| crystal | symmetry | case | functional | remark | result | lab value |
|---|---|---|---|---|---|---|
| tetragonal PbSiAs2 | No. 122 | - | PET-MAD-S 1.6 (machine-learned potential) | - | single-crystal elastic constant C11 106.2 GPa; single-crystal elastic constant C12 58.40 GPa; single-crystal elastic constant C13 36.03 GPa; single-crystal elastic constant C33 44.53 GPa; single-crystal elastic constant C44 16.26 GPa | - |
| trigonal BaSiV2O8 | No. 164 | - | PBEsol | - | compression modulus 87 GPa | - |
| trigonal Ta3Pt3Cu4 | No. 156 | - | MACE-MPA-0 (machine-learned potential) | - | minimum optical phonon frequency ω_min at the Γ point (imaginary modes negative) 22.30 cm^-1 | - |
| tetragonal CrPt2Al | No. 123 | on the lattice of CrPt2Ga | HSE06 | - | electronic DOS in a window of about ±0.4 eV centered on the Fermi energy 0.216 states/eV per atom; maximum local spin moment 3.785 Bohr magnetons | - |
| La5AuS8 | I-4 | - | SevenNet-l3i5 (machine-learned potential) | without LO-TO splitting | maximum zone-center phonon frequency (no LO-TO splitting) 268 cm^-1 | - |
| tetragonal MgMn4Se2Te3 | No. 119 | - | r2SCAN | - | ΔH_f -0.78 eV per atom | - |
| rhombohedral Au2BiSe | No. 166 | - | HSE06 | - | ΔH_f 0.06 eV per atom | - |
| tetragonal Ba4Bi2S | No. 139 | at 4.5 GPa | r²SCAN+D4 | - | electron band mass 0.37 m₀ | - |
| trigonal HfSn4S4Se6 | No. 156 | - | DD-RSH-CAM | - | computed minimum direct band gap 1.745 eV; median photon energy of the optical transitions 5.593 eV | - |
| orthorhombic BaSrCuP2 | No. 36 | - | r2SCAN | - | a-axis lattice constant 4.140 Å; unit-cell edge length b 17.63 Å; unit-cell edge length c 7.457 Å; crystal density 4.276 g/cm^3; mean NN distance 2.638 Å; minimum first-shell distance around Sr 3.087 Å | - |
| orthorhombic CaAu5Si2 | No. 71 | +0.5% uniaxial strain along [010] | r2SCAN | - | a-axis lattice constant 4.252 Å; unit-cell edge length b 7.172 Å; unit-cell edge length c 9.997 Å; crystal density 11.78 g/cm^3; mean NN distance 2.510 Å; minimum first-shell distance around Ca 3.308 Å | - |
| AgAlGeS4 | I-4 | -1% uniaxial strain along [001] | HSE06+BSE | - | binding energy of the first direct exciton 0.476 eV; reflectance at 589 nm 19.46 %; real part of the complex refractive index at 589 nm 2.579 | - |
| low-temperature orthorhombic La2NiO4 | - | at 10 GPa | PBEsol | - | electronic DOS in a window of about ±0.4 eV centered on the Fermi energy 0.253 states/eV per atom; spin polarization ratio near the Fermi energy -39.59 %; maximum local spin moment 0.402 Bohr magnetons | La2NiO4 (Cmce) at ambient pressure: ordered moment 1.7 μB (for Ni, roughly, by neutron diffraction) |
| tetragonal TaCo4Ga3 | No. 139 | - | rSCAN | - | electronic DOS in a window of about ±0.2 eV centered on the Fermi energy 0.278 states/eV per atom; spin polarization ratio near the Fermi energy 19.71 %; maximum local spin moment 0.805 Bohr magnetons | - |
| MnGe2SSe2 | Imm2 | - | SOGGA11 | - | cell volume per atom 19.8 A^3/atom | - |
| hexagonal FeCuSi | No. 194 | - | LDA | not the ground state | electronic DOS in a window of about ±0.2 eV centered on the Fermi energy 0.648 states/eV per atom; spin polarization ratio near the Fermi energy -22.67 %; maximum local spin moment 1.039 Bohr magnetons | - |
| BaLa2Co | R-3m | - | PET-OMat-S (machine-learned potential) | without LO-TO splitting | maximum zone-center phonon frequency (no LO-TO splitting) 147 cm^-1 | - |
| trigonal TlMgSbBr6 | No. 149 | at 2 GPa | PBEsol | - | computed band gap E_g 2.31 eV | - |
| monoclinic Sr2Hf2ZrO8 | No. 12 | on the lattice of Ba2Hf2ZrO8 | r2SCAN | - | computed minimum direct band gap 4.779 eV | - |
| FeCdGa5 | Ama2 | - | r2SCAN | - | electronic DOS in a window of about ±0.4 eV centered on the Fermi energy 0.368 states/eV per atom | - |
| monoclinic AuSn2Bi | No. 11 | - | PET-OMat-S (machine-learned potential) | without LO-TO splitting | maximum zone-center phonon frequency (no LO-TO splitting) 116 cm^-1 | - |
| triclinic Cs2AlInC4O12 | No. 2 | - | PBEsol | doubtful | electron band mass 1.41 m₀ | - |
| trigonal PbCd2Te3 | No. 156 | - | PBEsol | - | ΔH_f -0.27 eV per atom | - |
| triclinic C6H8O4 | No. 1 | +1.2% biaxial strain in the (010) plane | HSE06+D3 | - | computed minimum direct band gap 5.018 eV; hole effective mass (harmonic mean over directions) 4.842 m₀ | - |